compound, symmetry, system, measured, functional, remark, result
CoFe2Se4, Cmcm, -, -, r²SCAN, -, maximum local magnetic moment 3.37 Bohr magnetons; saturation magnetization 0.00 T; ferromagnetic stabilization energy relative to the lowest competing magnetic order -353 meV per magnetic atom
Cr2TaO6, P2_1, -, -, HSE06+D3, -, V/N 10.2 A^3/atom
Na2Nb3O6, P-62m, -, -, r²SCAN, -, total magnetic moment per atom 0.00 μB/atom
ZnSi3C2N2, P-4m2, -, -, r²SCAN+rVV10, -, total magnetic moment per atom 0.00 μB/atom
FeTiRuO6, P2_1, -, -, r²SCAN+U, -, maximum local magnetic moment 3.93 Bohr magnetons; saturation magnetization 0.00 T
NiAs-type MoN, P63/mmc, no spin, "MoN (phase not stated): formation enthalpy = -17 kcal/mol, or -0.369 eV/atom", r²SCAN, -, E_form -0.48 eV atom⁻¹
RbNiCl3, Pm-3m, -, "RbNiCl3 (hexagonal, P63/mmc): ordered moment = 1.5 μB (for Ni, 4.2 K)", GGA-PBE, -, maximum local magnetic moment 1.28 Bohr magnetons; saturation magnetization 0.00 T; ferromagnetic stabilization energy relative to the lowest competing magnetic order -270 meV per magnetic atom
antiperovskite La3AlN, -, -, -, r²SCAN, -, mass per unit volume 5.73 g cm⁻³; decomposition energy ΔEd (compound minus competing phases) -80 meV/atom; atomization energy per atom 4.92 eV atom⁻¹; electronic density of states at the Fermi level N(EF) 0.46 per eV per atom
EuNi2Sb2, I4/mmm, -, -, GGA-PBE, -, mass per unit volume 8.14 g cm⁻³; decomposition energy ΔEd (compound minus competing phases) 35 meV/atom; atomization energy per atom 3.92 eV atom⁻¹; electronic density of states at the Fermi level N(EF) 0.65 per eV per atom
Cs9Ni8O17, C2/m, -, -, r²SCAN, the magnetic order is undecided, total magnetic moment per atom 0.03 μB/atom
URhSi, Pnma, NM calculation, "URhSi (Pnma): band gap = 0 eV (a metal, no gap)", r²SCAN, -, calculated VBM–CBM gap 0.00 eV
LiCaC2N, C2/m, no spin, -, r²SCAN, -, E_form -0.56 eV atom⁻¹
Mo3Te3S, R-3, -, -, r²SCAN+D4, -, total magnetic moment per atom 0.00 μB/atom
TlTaWO6, Ima2, -, -, PET-MAD corrected by r²SCAN, -, mean linear thermal expansion coefficient from 300 to 1200 K by molecular dynamics with a DFT-corrected potential 2.7 10⁻⁶/K; magnitude of the average coefficient of linear thermal expansion between 300 and 1200 K 2.7 10⁻⁶/K
BaInO2Cl, P4mm, -, -, r²SCAN+rVV10, -, V/N 20.9 A^3/atom
RbCoF4, P-62m, -, -, r²SCAN+U, -, V/N 15.7 A^3/atom
NaMnTe2, Fd-3m, -, -, r²SCAN, -, V/N 26.8 A^3/atom
thallium dilead pentabromide, I4/mcm, -, -, GGA-PBE, -, V/N 33.6 A^3/atom
Cs2PtKr, Fm-3m, -, -, r²SCAN+rVV10, -, total magnetic moment per atom 0.00 μB/atom
In3BrCl2, Cmcm, -, -, rev-vdW-DF2, -, V/N 30.2 A^3/atom
Ba2InGaO5, Imma, -, -, r²SCAN, -, shear modulus G 54 GPa; elastic modulus (E) 139 GPa
HfFeRh2, Fm-3m, -, -, r²SCAN, -, E_form -0.56 eV atom⁻¹
RbMnFeCl6, F-43m, -, -, r²SCAN+U+rVV10, -, V/N 25.9 A^3/atom
(NH4)2B4O7·H2O, C2, -, -, an optimally tuned hybrid (PBE-based), -, calculated lowest direct band gap minus fundamental band gap from the optimally tuned hybrid 0.01 eV; tuned percentage of short-range HF exchange 36.1 %; second central moment of the Wannier function used in the tuning procedure 0.86 Å²
Sc2Ni2SnTe, R3m, -, -, GGA-PBE, -, mass per unit volume 6.50 g cm⁻³; atomization energy per atom 4.69 eV atom⁻¹
thorium nitride fluoride, P4/nmm, -, ThNF (R-3m): band gap = 3.0 eV (approximate experimental value), HSE, -, "calculated smallest direct band-gap energy Eg,dir 4.32 eV"
K6MnTe4, P63mc, -, -, r²SCAN+rVV10, -, total magnetic moment per atom 0.00 μB/atom
Cu3TeS3Br, R3m, -, -, HSE, -, "calculated smallest direct band-gap energy Eg,dir 2.00 eV"
Hf2ZnAl3, R-3m, -, -, r²SCAN, -, shear modulus G 106.6 GPa; elastic modulus (E) 250 GPa
EuNbB4, P6/mmm, -, -, r²SCAN, -, bulk elastic modulus 197 GPa
Lu2SnTe4, C2/m, -, -, r²SCAN+rVV10, -, E_form -1.14 eV atom⁻¹
plumbic oxide, P-62m, -, "PbO2 (plattnerite (rutile type), P42/mnm): density = 9.42 g/cm³; PbO2 (tetragonal, P42/mnm): cohesive energy = 3.3235 eV per atom (0 K)", GGA-PBE, -, mass per unit volume 10.64 g cm⁻³; decomposition energy ΔEd (compound minus competing phases) 248 meV/atom; atomization energy per atom 3.61 eV atom⁻¹; electronic density of states at the Fermi level N(EF) 0.09 per eV per atom